Simulation summary

With PBEsol+D3(BJ), we obtain for the (110) surface of cubic double perovskite Cs2KInCl6 (slab thickness = 7.7 Å) a computed lowest direct band-gap energy E_dir of 3.505 eV.
Experiment gives CdI2 (P63mc) a smallest direct gap of 3.8 eV (at an unstated temperature, by optical reflectivity, on a single crystal). Calculations on an atomically thin sheet of 12H polytype of CdI2 (No. 164) (3-layer) with HSE06+D3 yield a computed lowest direct band-gap energy E_dir of 3.506 eV.
Calculations on PbCdSn2S4 (No. 6) with HISS yield a computed lowest direct band-gap energy E_dir of 0.757 eV and a direction-averaged hole mass mh (harmonic mean) of 0.242 m_e.
Experiment gives bulk MgTiO3 (geikielite, R-3) a band gap of 3.7 eV. With HISS, we obtain for the (10-11) surface of geikielite (MgTiO3) (slab thickness = 8.3 Å) a computed lowest direct band-gap energy E_dir of 5.983 eV.
With HSE06+D3(BJ), we obtain for an atomically thin sheet of Hf3S2SeTe3 (No. 8) (layer number N = 1) a computed lowest direct band-gap energy E_dir of 0.426 eV.
Calculations on Zr2SSe2Te (No. 8) with HSE06+D3(BJ) yield a computed lowest direct band-gap energy E_dir of 0.449 eV.
Calculations on matlockite-type BaFI with HSE06@PBE yield a computed lowest direct band-gap energy E_dir of 4.827 eV.
Calculations on the (010) surface of TiGa2F8 (C2/m) (10.3 Å film) with HISS+SOC yield a computed lowest direct band-gap energy E_dir of 2.890 eV.
With HSE06, we obtain for the (010) surface of MgCuInTe3 (No. 8) (slab thickness = 6.6 Å) a computed lowest direct band-gap energy E_dir of 1.707 eV.
With rVV10, we obtain for an atomically thin sheet of KSnFBr2 (No. 11) (layer number N = 1) a computed lowest direct band-gap energy E_dir of 3.097 eV.
Calculations on the (11-20) surface of Ta2RuNiSi2 (No. 160) (slab thickness = 8.1 Å) with HSE06 yield a computed lowest direct band-gap energy E_dir of 0.186 eV.
Calculations on the (010) surface of Cd4ZnS3Se2 (No. 8) (slab thickness = 4.1 Å) with PBEsol yield a computed lowest direct band-gap energy E_dir of 2.111 eV.